r²SCAN+rVV10 gives GeNO2 (P2/m) a calculated lowest direct bandgap of 3.94 eV.

Experimentally, MnO2 (P42/mnm) has a band gap of 0.26 eV (powder). HSE06 gives gamma-MnO2 (C2/m) a calculated lowest direct bandgap of 2.58 eV.

HSE06 gives CsMnSe2 (C2/c) a calculated lowest direct bandgap of 1.11 eV.

In experiments on AgF2 (alpha-AgF2, Pbca), the band gap is 2.2 eV (ceramic, spectroscopic ellipsometry). HSE06 gives silver(II) fluoride (Cmce) a calculated lowest direct bandgap of 2.74 eV.

HSE06 gives CaO6SnY2 (R3) a calculated lowest direct bandgap of 5.48 eV, a calculated E_gap with SO coupling of 5.28 eV and a calculated min. direct gap (incl. SOC) of 5.46 eV.

HSE06 gives cubic perovskite potassium cobalt fluoride a calculated lowest direct bandgap of 5.11 eV.

HSE06 gives InNbO6Sr2 (C2/m) a calculated lowest direct bandgap of 5.17 eV and a calculated E_gap with SO coupling of 5.16 eV.

HSE06 predicts that C20H17NO2 (P1) has a calculated lowest direct bandgap of 3.32 eV and a calculated E_gap with SO coupling of 3.28 eV.